DFT results

InScTe₃ (space group P2₁/m) was studied in hybrid DFT (HSE06), where its calculated Eg equals 1.27 eV. Within v2-sregTM, L10 PdMn (space group P4/mmm) is found to have a calculated Eg of 0.00 eV. Within hybrid DFT (HSE06), AgScSe₂ (space group C2/m) (lattice fixed to that of ScAgS₂) is found to have a calculated Eg of 0.72 eV. Pb₂SrBaO₆ (space group Imm2) was studied in hybrid DFT (HSE06), where its calculated Eg equals 0.87 eV. HfCa₄Ba₂O₈ (space group I4/mmm) was studied in revPBE0+SOC, where its calculated Eg equals 5.16 eV. Within OFR2, NiFe₂Mn (space group I4/mmm) (remark: doubtful) is found to have a calculated Eg of 0.00 eV. Within hybrid DFT (HSE06), MgScCu3Ag (space group R3m) is found to have a calculated Eg of 0.00 eV. Al₂W (space group Cmcm) (3 GPa) was studied in hybrid DFT (HSE06), where its calculated Eg equals 0.00 eV. Within r2SCAN+D3(BJ)-ATM, β-Al2TiO5 (space group Cmcm) (-2.4% uniaxial strain along [010]) is found to have a calculated Eg of 3.42 eV. Within DFT (r2SCAN), CsI2 (space group C2/m) (+4.5% shear strain between [010] and [100]) is found to have a calculated Eg of 1.86 eV. Ni₂Sr₄Ba₂SO₇ (space group P1̄) was studied in hybrid DFT (HSE06), where its calculated Eg equals 3.32 eV. Within DFT (PBEsol), Sn₂CdZnP₃Sb (space group P1) (lattice fixed to that of MgZnSn₂P₃Sb) is found to have a calculated Eg of 0.18 eV. Within DFT (r2SCAN), AgPdSrBa (space group Amm2) ((001)-plane biaxial strain: +1%) is found to have a calculated Eg of 0.00 eV. Within PBEsol0, InAl2Ga2PAs4 (space group Cm) is found to have a calculated Eg of 2.51 eV. Within GW (G0W0@r2SCAN), LaTeF (space group R3̄m) is found to have a calculated Eg of 1.78 eV. Within hybrid DFT (HSE06), Tl₄GeSb₂Te (space group I4̄2m) is found to have a calculated Eg of 0.00 eV. CaWF6 (space group P312) (on the lattice of SrWF6) was studied in r2SCAN+SOC, where its calculated Eg equals 0.00 eV. Within SOGGA, ScLuTe (space group P4/nmm) is found to have a calculated Eg of 0.00 eV. InZnTi₄O₂ (space group P6̄m2) ((101̄0)-plane biaxial strain: +2.4%) was studied in DFT (PBEsol), where its calculated Eg equals 0.00 eV. Within r2SCAN+SOC, Pd9InSb2 (space group P-3m1) (+2.25% shear strain between [0001] and [1-100]) is found to have a calculated Eg of 0.00 eV. Within DFT (r2SCAN), Hg₅S₂SeTe₂ (space group C2/m) is found to have a calculated Eg of 0.00 eV. Within rVV10, GeSi₈C (space group R3m) (4 GPa) is found to have a calculated Eg of 0.00 eV. Within revTPSS, SiSn (space group Imm2) (4 GPa) is found to have a calculated Eg of 0.00 eV. MoSi₅C₆ (space group P3m1) was studied in r2SCAN+D3(BJ), where its calculated Eg equals 0.00 eV. Within r2SCAN+SOC, InZnY₂ (space group Fm3̄m) is found to have a calculated Eg of 0.00 eV. Within r2SCAN+D3(BJ)-ATM, Li₂NaS₉ (space group Imm2) is found to have a calculated Eg of 0.00 eV. Within GAM, Pb₃HgSe₄ (space group P4̄3m) is found to have a calculated Eg of 0.00 eV. Within HISS, A15 AuNb₃ ((111)-plane biaxial strain: -1.5%) is found to have a calculated Eg of 0.00 eV. In the lab, unstrained AuNb3 (Pm-3n) shows a band gap of 0 eV (a metal, no gap). Within hybrid DFT (HSE06), η-Sn₄Au (space group Ccce) ((001)-plane biaxial strain: +1.6%) is found to have a calculated Eg of 0.00 eV. MgAg2SiSe4 (space group Pmn21) was studied in DD-r2SCANH, where its calculated Eg equals 2.39 eV. Within hybrid DFT (HSE06), Rb2K2Sr3CaAs4 (space group Fmm2) is found to have a calculated Eg of 1.52 eV. CdAgCsO₂ (space group C2/m) was studied in hybrid DFT (HSE06), where its calculated Eg equals 2.32 eV.